FeCrO₃ in R32
functional: PW91+U
maximum site-projected spin moment: 4.271 Bohr magnetons

Zr₂HfCN₂ in P3m1, Pb_Zr (next to 6 N), 1 out of 8
functional: PBE
density of states N(E) averaged over approximately EF ± 0.4 eV: 0.226 states/eV per atom

GeSiN₂O in P2₁, (100) surface, 4.8-Å-thick slab
functional: r2SCAN+rVV10
calculated smallest valence-to-conduction band gap at the same k-point: 3.379 eV

SnNa₄S₄ in P-42₁c, (001) surface, 14.0-Å-thick slab
functional: SevenNet-l3i5+D3(BJ) (machine-learned potential)
surface energy: 0.53 J/m2

HfSi₅C₆ in Pm, N_C (site 2 of 6), 1 out of 12
functional: MACE-MPA-0 (machine-learned potential)
energy of substitution: -1.55 eV

ZrSiC₂ in R3m
functional: LDA
directional harmonic mean hole mass ⟨1/mh*⟩⁻¹: 0.727 m_0

alpha-Si₃N₄ in P31c
functional: PBE+D3
calculated maximum bandgap in the neighbourhood of the Fermi energy: 4.629 eV
calculated HOMO-LUMO gap: 4.629 eV
observed: optical gap = 5.6 eV (powder, diffuse reflectance edge)

CdSnPSb in R3m, (11-20) surface, 6.6 Å film
functional: PBE+D3
remark: doubtful: it includes the strain energy of another functional's geometry
surface energy: 0.63 J/m2

ZnMgO₂ in P3m1, neutral V_Mg, biaxially strained by -4.5% in the (0001) plane, cell of 36 atoms
functional: PBEsol
remark: doubtful: the moment doesn't fit the electron count, so bands are partly filled on this k-mesh
total spin magnetic moment of the cell: 1.554 Bohr magnetons
maximum site-projected spin moment: 0.213 Bohr magnetons

Pt₂S₂SeTe in P3m1
functional: r²SCAN
remark: doubtful: it includes the strain energy of another functional's geometry
ΔHf: -0.39 eV/atom

ZrO₂ in Pca2₁
functional: r²SCAN
calculated band-gap energy: 4.43 eV
observed: ZrO2 (phase not stated): band gap = 5.8 eV (gate oxide)

Y3Si2I in P-3m1
functional: PET-OMat-S (machine-learned potential)
elastic tensor component C44: 29.84 GPa

Hf₂CSn MAX phase in P6₃/mmc, neutral Sn_Hf, 32-atom host supercell, chemical potentials taken from the elemental phases
functional: PBEsol
E_f: 4.23 eV

δ-TiH₂, (111) surface, 12.8-Å-thick slab
functional: PBE
work function φ: 4.15 eV

H2YGaO4 in Pm
functional: PBE
K0: 115 GPa

CrSnTe₃, two-dimensional crystal
functional: LDA
maximum site-projected spin moment: 2.720 Bohr magnetons

W₂S₃Se in P2/m, two-dimensional crystal, 2 ML
functional: HSE06
ionisation energy: 5.89 eV

Si₃CGe₂ in I-4m2
functional: PBEsol
volume: 17.1 Å³ per atom

Mo₂S₃Se in C2/m, two-dimensional crystal, 1 monolayer
functional: PBE0@PBE
remark: doubtful
ionisation energy: 6.05 eV

In₃As₂Sb in Imm2, (100) surface, 4.5-Å-thick slab
functional: PBE
surface energy: 0.32 J/m2

RbO₃ in I4/mcm
functional: PBE
volume: 20.0 Å³ per atom

W₂Nb₂S₅Se₃ in Pm
functional: r2SCAN+D3(BJ)
cell parameter a: 5.697 Å
unit-cell edge length b: 3.295 Å
c: 12.61 Å
volumetric mass density: 6.668 g/cm³
avg. NN distance rNN: 2.463 Å
conventional-cell β: 90.40 deg

FeTeSe in Pmn21, (100) surface, 7.5 Å film
functional: PET-OMAD-S (machine-learned potential)
surface energy: 1.08 J/m2

SbTaS₄, two-dimensional crystal
functional: HSE06
ionisation energy: 5.57 eV

NaKTe in Pnma, (001) surface, 4.6-Å-thick slab
functional: PBEsol
EA: 1.25 eV

Ag₃Au in Pmmn
functional: PBEsol
cell parameter a: 2.845 Å
unit-cell edge length b: 9.431 Å
c: 4.983 Å
volumetric mass density: 12.93 g/cm³
avg. NN distance rNN: 2.845 Å
shortest interatomic distance: 2.845 Å

body-centered cubic W, (110) surface, 8.9-Å-thick slab
functional: LDA+SOC
work function φ: 5.14 eV
observed: work function = 5.25 eV (bcc, (110) face, thermionic emission)

α-cristobalite SiO₂, (001) surface, 5.3-Å-thick slab
functional: LDA
EA: 4.99 eV
observed: SiO2 (amorphous): electron affinity = 0.9 eV (300 K, approximate)

Ti2Co2NiSi4 in P3m1
functional: SevenNet-l3i5 (machine-learned potential)
lowest optical phonon frequency at Γ (imaginary shown as negative): 91.42 1/cm

Fe₂BaS₃ in Cmcm, (110) surface, 20.3-Å-thick slab
functional: PBE
remark: doubtful
density of states N(E) averaged over approximately EF ± 0.2 eV: 0.599 states/eV per atom

AlAs, (110)-oriented film, about 14 Å thick, with antimony in place of the outermost arsenic
functional: PBEsol+D3(BJ)
calculated smallest valence-to-conduction band gap at the same k-point: 0.866 eV

NbNO in I4₁md, (110) surface, 5.6-Å-thick slab
functional: PBEsol
calculated band-gap energy: 1.85 eV
observed: NbNO (P21/c): band gap = 2.1 eV (film)